Computed values

Within HSE, tetragonal Bi3Sr4Rb3KAs (I4mm, No. 107) is found to have a mean atomic volume of 46 Å³ per atom.

Within r²SCAN, In3Al3P5Bi (Cm) is found to have a mean atomic volume of 25 Å³ per atom.

tetragonal Rh3Si (P4/mmm, No. 123) was studied in LDA, where its average DOS within approximately ±0.2 eV of the Fermi level equals 1.507 states/eV per atom, its mean Fermi speed equals 2.512 10⁵ m/s and its maximum local spin moment equals 0.000 μ_B.

Within WC, tetragonal InCoSc2 (P4/mmm, No. 123) (-1% biaxial strain in the (100) plane) is found to have an average DOS within approximately ±0.2 eV of the Fermi level of 0.484 states/eV per atom, a mean Fermi speed of 4.242 10⁵ m/s, a spin polarization near the Fermi level of 15.59 % and a maximum local spin moment of 0.934 μ_B.

CaAgSeCl (R-3m) was studied in LDA, where its lowest zone-centre optic mode frequency (negative when imaginary) equals 50.17 1/cm.

orthorhombic ordered AlAs0.25Sb0.75 (Amm2, No. 38) was studied in LAK (remark: doubtful: it includes the strain energy of another functional's geometry), where its formation energy per atom equals -0.3 eV per atom.

ZnMoPt6 (P4/mmm) (on the lattice of MgMoPt6) was studied in SOGGA, where its average DOS within approximately ±0.2 eV of the Fermi level equals 0.665 states/eV per atom.

alpha-B (R-3m) (+1.5% uniaxial strain along [11-20], other dimensions held) was studied in rMS-RPBEl, where its strain energy per atom equals 2.171 meV per atom and its axial stress under uniaxial loading (tensile positive) equals 6.443 GPa.

Within evGW0@r2SCAN, rhombohedral Bi2Au3Rb2Cs (R-3m, No. 166) is found to have a computed minimum direct band gap of 1.676 eV.

Within HSE12s, Mo3Rh2Pt (P4/mmm) is found to have an average DOS within approximately ±0.2 eV of the Fermi level of 0.424 states/eV per atom.

tetragonal ScBaF5 (P4/mmm, No. 123) (on the lattice of BaYF5) was studied in HSE, where its computed electronic band gap equals 6.7 eV.

Within LDA, WMoCrC3 (P-6) (remark: doubtful: it includes the strain energy of another functional's geometry) is found to have a formation energy per atom of -0.1 eV per atom.

Within optB88-vdW, cubic ordered Sc3Al0.5Ga0.5N (Fm-3m, No. 225) is found to have an average DOS within approximately ±0.2 eV of the Fermi level of 0.481 states/eV per atom.

Within r2SCAN+SOC, orthorhombic AlCo3W2 (Cmmm, No. 65) (-2.4% biaxial strain in the (001) plane) is found to have a mean atomic volume of 12 Å³ per atom.

monoclinic ordered Hg0.25Zn0.5Cd0.25S0.25Se0.75 (Cm, No. 8) (-0.75% biaxial strain in the (001) plane) was studied in GGA-PBEsol (remark: without LO-TO splitting), where its highest Γ-point phonon frequency equals 273 1/cm.

Within r²SCAN, trigonal Al3Cu (P-3m1, No. 164) is found to have a product of resistivity and electron mean free path in the ab plane of 7.920 10⁻¹⁶ Ω m² and a c-axis resistivity–mean free path product of 6.953 10⁻¹⁶ Ω m².

Within MACE-MPA-0 (machine-learned potential), orthorhombic Co5V (Cmmm, No. 65) is found to have an incompressibility of 215 GPa.

Within r²SCAN, tetragonal Cu3RhMg4 (P4/mmm, No. 123) is found to have a mean atomic volume of 15 Å³ per atom.

trigonal Si3Ge2Sn (P3m1, No. 156) was studied in r²SCAN, where its mean atomic volume equals 23 Å³ per atom.

tetragonal Sc2HgSe4 (P-42m, No. 111) was studied in LDA, where its electron band mass equals 0.18 mₑ.

rhombohedral In5NAs4 (R3m, No. 160) was studied in GGA-PBEsol, where its lowest zone-centre optic mode frequency (negative when imaginary) equals 29.33 1/cm.

orthorhombic ordered Ba0.5Ca0.5IrGe3 (Amm2, No. 38) (at 3 GPa) was studied in HSEsol+SOC, where its computed electronic band gap equals 0.0 eV.

Experiment gives Nb2Se3 (P21/m) a band gap of 0 eV (a metal, no gap). monoclinic Nb2Se3 (P21/m, No. 11) was studied in HLE17, where its computed electronic band gap equals 0.0 eV.

Within GGA-PBEsol, monoclinic Ag2LuYSr2Se6 (Cm, No. 8) is found to have a formation energy per atom of -1.5 eV per atom.